## AlFe2B2 MAB phase
r²SCAN results
theoretical band gap: 0.00 eV
experiment: band gap 0 eV (metallic, no gap)

## Tl2Hf(BO3)2 (space group R-3m)
r²SCAN+rVV10 results
theoretical band gap: 3.97 eV

## sodium aurate (NaAuO2) (space group C2/m)
HSE results
theoretical band gap: 3.01 eV

## rhombohedral zinc indium sulfide (space group R3m)
r²SCANh results
theoretical band gap: 1.09 eV
experiment: band gap 2.86 eV (single crystal, optical absorption at room temperature)

## TaIrB2 (space group Pnma)
GGA-PBE results
theoretical band gap: 0.00 eV

## TaCuLi2Se4 (space group Pma2)
HSE results
theoretical band gap: 2.78 eV

## Lu2N8C3 (space group P6/mmm)
HSE results
theoretical band gap: 4.12 eV

## La2Se2S (space group Pnma)
HSE results
theoretical band gap: 1.44 eV

## KSi2N3 (space group P2_1/c)
HSE results
theoretical band gap: 4.51 eV

## Os2NaO6 (space group P2_1/m)
r²SCAN results
theoretical band gap: 0.00 eV

## Pb2AgNaF6 (space group R3)
r²SCAN+rVV10 results
theoretical band gap: 3.70 eV

## HgTl2GeSe4 (space group I-42m)
HSE results
theoretical band gap: 1.17 eV
experiment: band gap 1.28 eV (tetragonal I-42m, 300 K, optical absorption)

## AlBeLi2NaS4 (space group P2_1)
r²SCANh results
theoretical band gap: 5.07 eV

## HgTl6O4 (space group P-3m1)
HSE results
theoretical band gap: 1.32 eV

## PtTeCl (space group Pnma)
HSEsol results
theoretical band gap: 1.05 eV

## ZnGa2GeN4 (space group I-4)
r²SCANh results
theoretical band gap: 2.75 eV
experiment: ZnGa2GeN4 (alloy, P63mc): band gap 3.02 eV

## kuznetsovite (Hg3AsO4Cl)
r²SCAN results
theoretical band gap: 2.61 eV

## Ba3P14 (space group P-3)
r²SCAN+rVV10 results
theoretical band gap: 1.46 eV

## BiBaO2I (space group Cmcm)
r²SCANh results
theoretical band gap: 4.07 eV

## magnesium metaborate (MgB2O4) (space group C2)
r²SCAN0 results
theoretical band gap: 10.09 eV

## CrMnB2O5 (space group P-1)
r²SCAN+U+rVV10 results
theoretical band gap: 2.52 eV

## ScFeSrO4 (space group Pmn2_1)
r²SCAN+U+rVV10 results
theoretical band gap: 3.01 eV

## plumboselite (Pb3O2(SeO3)) (space group Cmc21)
HSE results
theoretical band gap: 3.68 eV

## PaInF6 (space group R-3m)
r²SCAN results
theoretical band gap: 2.24 eV

## mercury selenide (HgSe) (space group R-3c)
HSE results
theoretical band gap: 2.23 eV
experiment: HgSe (F-43m): band gap 0.0 eV (zero-gap material)

## PbAgNd (space group P6_3mc)
GGA-PBE results
remark: 4f levels left out
theoretical band gap: 0.00 eV

## YLaGeBr2 (space group R3m)
r²SCAN results
theoretical band gap: 0.59 eV

## Ni2Te3 (space group P63/mmc)
r²SCAN results
theoretical band gap: 0.00 eV

## TiZr8 (space group Pmma)
r²SCAN results
theoretical band gap: 0.00 eV

## LaAuGe (space group P-6m2)
r²SCAN results
theoretical band gap: 0.00 eV

## Al2Si2O5(OH)4 (space group P1)
r²SCAN+D4 results
theoretical band gap: 5.86 eV

## PdSe4Cl2 (space group I4mm)
HSE results
theoretical band gap: 0.88 eV